LAK predicts that Zn4OSe3 (R3m) has a computed electronic band gap of 0.6 eV.

SevenNet-l3i5 (machine-learned potential) gives Cd2HgSSe2 (I-4m2) a compression modulus of 47 GPa.

PET-OMat-S (machine-learned potential) gives NiAs-type CrTe (P63/mmc) (+1.5% shear strain between [11-20] and [0001]) a strain energy of 0.410 meV atom⁻¹ and a shear stress component of 0.386 GPa.

DFT-PBE predicts that Ru5Ir (P-6m2) has a computed electronic band gap of 0.0 eV.

PET-OMAD-S (machine-learned potential) gives Ag9InSbBi (P3m1) a compression modulus of 92 GPa.

r2SCAN+rVV10 gives SnPtS2Se2 (P2/m) (remark: doubtful: it includes the strain energy of another functional's geometry) a ΔHf of -0.5 eV/atom.

AM05 predicts that Hf2Ag (I4/mmm) (+3% biaxial strain parallel to (001)) has a near-Fermi-level density of states (DOS, window half-width ≈ 0.2 eV) of 0.430 states/eV per atom, an average band velocity magnitude at EF of 4.234 10⁵ m/s, a strain energy of 14.89 meV atom⁻¹ and an average of the two in-plane principal stresses (tension taken as positive) of 3.819 GPa.

PW91 gives Pb3SnTi2O9 (P-3m1) (remark: doubtful: it includes the strain energy of another functional's geometry) a ΔHf of -2.0 eV/atom.

PBE+U gives murdochite-type Ni6MnO8 (Fm-3m) a ΔHf of -1.4 eV/atom.

DFT-PBE gives InGaAl2O6 (R3) (-0.8% biaxial strain parallel to (0001)) a unit-cell edge length a of 5.042 Å, a cell length c of 13.65 Å, a crystal density of 5.544 g/cc, a ⟨dNN⟩ of 1.931 Å, a smallest first-neighbour distance of indium of 2.088 Å and a longest In bond length in the first coordination shell of 2.283 Å.

DFT-r2SCAN gives PdAs (Cmc21) (keeping the NiAs lattice) a near-Fermi-level density of states (DOS, window half-width ≈ 0.4 eV) of 0.309 states/eV per atom.

DFT-r2SCAN predicts that europium dihydride (Fm-3m) (remark: doubtful: it includes the strain energy of another functional's geometry) has an energy relative to the Pnma phase of 24.21 meV atom⁻¹.

DFT-PBEsol predicts that a sheet of SnSSe (remark: doubtful) has an ionization potential of 6.3 eV.

DFT (LDA) predicts that titanium orthosilicate (Cmmm) has a computed lowest direct band-gap energy E_dir of 0.979 eV.

DFT-PBEsol predicts that PtPd4RuSi3 (Pm) has a ΔHf of -0.6 eV/atom.

rev-vdW-DF2 gives Re4S3Se4Te (Pm) a near-Fermi-level density of states (DOS, window half-width ≈ 0.4 eV) of 0.314 states/eV per atom.

CHGNet 0.3.0 (machine-learned potential) gives epsilon-iron monosilicide (P213) (uniaxially strained by +2.4% along [001]) a min. optical phonon freq. at Γ (imag. as negative) of 70.30 cm-1.

PBE+D3(BJ) gives Sb4SeTe5 (P1) (remark: doubtful: it relaxed to a cell whose proportions differ from the given one's by over 8%) a ΔHf of -0.1 eV/atom.

DFT-PBEsol predicts that TiSiC2 (R3m) (uniaxially strained by +2.4% along [0001]) has a unit-cell edge length a of 3.153 Å, a cell length c of 16.37 Å, a crystal density of 3.532 g/cc, a ⟨dNN⟩ of 1.940 Å, a smallest first-neighbour distance of titanium of 1.998 Å and a longest Ti bond length in the first coordination shell of 2.109 Å.

DFT (LDA) gives inverse perovskite Sc3AlC a mean atomic volume of 17 Å³/atom.

DFT-PBE gives Co2Ag2AlBi (P3m1) a computed electronic band gap of 0.0 eV.

DFT (LDA) predicts that CrNiCl3Br3 (R3) (remark: doubtful: it includes the strain energy of another functional's geometry) has a ΔHf of -0.9 eV/atom.

PBE+D3(BJ) predicts that Au2GeCO (Amm2) (remark: doubtful: it includes the strain energy of another functional's geometry) has a ΔHf of 0.5 eV/atom.

DFT-PBE gives RbNaH2 (P4/mmm) a ΔHf of -0.1 eV/atom.

PBE+U gives Li2V3GaO8 (P2/c) a maximum site-projected spin moment of 1.830 Bohr magnetons.

CHGNet 0.3.0 (machine-learned potential) predicts that Ge9Si7 (Pm) has a mean atomic volume of 22 Å³/atom.

DFT (LDA) gives rutile tin(IV) oxide (P42/mnm) (uniaxially strained by -1.5% along [001]) (remark: without LO-TO splitting) a top zone-centre optical mode of 752 cm-1. When unstrained SnO2 (rutile, P42/mnm) is measured, the highest zone-centre phonon is 776 cm⁻¹ (single crystal, B2g, Raman).

DFT-r2SCAN gives Ge3Sb2S3Te3 (Cm) (+1.5% biaxial strain in the (100) plane) a mean atomic volume of 29 Å³/atom.

DFT-PBE gives MgHg3Zn2S6 (P3m1) an average electron effective mass of 0.07 m_e.

DFT-PBE gives BaCd2P2 (P-3m1) a computed lowest direct band-gap energy E_dir of 0.680 eV. Measurements on it find a band gap of 1.46 eV (powder, photoluminescence).

DFT-PBEsol gives GeSiO4 (C2) (at 6 gigapascals) a unit-cell edge length a of 4.531 Å, a length of lattice vector b of 8.661 Å, a cell length c of 7.919 Å, a crystal density of 3.520 g/cc, a ⟨dNN⟩ of 1.641 Å and a smallest first-neighbour distance of silicon of 1.601 Å.

DFT-PBE predicts that NbTaV2O8 (Pm) (+0.5% biaxial strain in the (001) plane) has a unit-cell edge length a of 4.750 Å, a length of lattice vector b of 3.050 Å, a cell length c of 9.418 Å, a crystal density of 6.131 g/cc, a ⟨dNN⟩ of 1.931 Å and a smallest first-neighbour distance of tantalum of 1.894 Å.